Cd2Sc2AlGaO8 (Pm), on the lattice of Mg2Sc2AlGaO8 by r²SCAN → theoretical VBM–CBM gap 3.03 eV
Ta<sub>2</sub>VSi<sub>6</sub> (C222) by GGA-PBE → theoretical VBM–CBM gap 0.00 eV
TiCr<sub>2</sub>NbO<sub>8</sub> (Cmmm) by GGA-PBEsol → theoretical VBM–CBM gap 0.00 eV
NiAg11Sn3Sb (Pm), -1% biaxial strain in the (100) plane by DFT-LDA → theoretical VBM–CBM gap 0.00 eV
B6N5As (R32) by HSE06@PBE → theoretical VBM–CBM gap 2.31 eV
SnGeS<sub>3</sub>Se (P1), +3% (001) biaxial strain by HSE06@PBE → theoretical VBM–CBM gap 2.92 eV
Sn3Si7 (R3m), -2.4% biaxial strain in the (0001) plane, other dimensions held by HSEsol → theoretical VBM–CBM gap 0.42 eV
Sn2CSiO8 (C2) by HSE06@PBE → theoretical VBM–CBM gap 4.20 eV
perovskite MgGeO3 (Pnma) by HSE06@PBE → theoretical VBM–CBM gap 4.69 eV; vs observed: MgGeO3 (Pbca): optical gap 5.68 eV (polycrystal, 295 K, diffuse reflectance)
Cu<sub>2</sub>Ga<sub>2</sub>S<sub>3</sub>Se (P1), ordered, space group C2, 50% unlike pairs by HSEsol → theoretical VBM–CBM gap 1.91 eV; vs observed: CuGaS1.5Se0.5 (alloy, I-42d): optical gap 2.14 eV (absorption)
PbGeO<sub>2</sub> (Cmc2<sub>1</sub>) by HSE06@PBE → theoretical VBM–CBM gap 2.36 eV
ScGe<sub>2</sub>GaS<sub>5</sub> (P3m1) by HSE → theoretical VBM–CBM gap 0.47 eV
Hf<sub>2</sub>ZrBC<sub>2</sub> (P3m1), under uniaxial strain of +2% in the [0001] direction by DFT-LDA → theoretical VBM–CBM gap 0.00 eV
GeSi<sub>2</sub>N<sub>4</sub> (P2<sub>1</sub>/m), +1.6% (001) biaxial strain by GLLB-SC → theoretical VBM–CBM gap 5.04 eV
BiLi2AsCl12 (P-1, No. 2) by HSE06@PBE → theoretical VBM–CBM gap 1.41 eV
spherocobaltite (cobalt(II) carbonate), non-spin-polarized by GGA-PBE (remark: doubtful) → theoretical VBM–CBM gap 0.00 eV
NaLiSn<sub>4</sub>As<sub>4</sub> (P2/m), (001) in-plane biaxial strain of +1.6%, no out-of-plane cell relaxation by GGA-PBE → theoretical VBM–CBM gap 0.00 eV
γ-trilithium phosphate, -2% (001) biaxial strain by GGA-PBEsol → theoretical VBM–CBM gap 5.97 eV; vs observed: unstrained Li3PO4 (Pnma): optical gap 8.16 eV (single crystal, 293 K, optical absorption edge at K = 100 cm-1)
Ga<sub>4</sub>Te<sub>2</sub>SeS (P3m1), -1.2% (0001) biaxial strain by PBEsol0 → theoretical VBM–CBM gap 1.64 eV
Y<sub>4</sub>Sc<sub>2</sub>InGaN<sub>8</sub> (Cm), -2.4% (001) biaxial strain by r²SCAN → theoretical VBM–CBM gap 1.09 eV
AgInTe<sub>2</sub> (silver indium ditelluride) (P4/mmm) by HSE → theoretical VBM–CBM gap 0.00 eV; vs observed: AgInTe2 (chalcopyrite, I-42d): band gap 0.95 eV
NiAl (Pnma) by AM05 → theoretical VBM–CBM gap 0.00 eV; vs observed: NiAl (CsCl structure, Pm-3m): band gap 0 eV (metallic, no gap)
Sn2S3Se (P3m1) by GLLB-SC → theoretical VBM–CBM gap 1.60 eV
MgHg2Se3 (Immm) by GGA-PBEsol → theoretical VBM–CBM gap 0.00 eV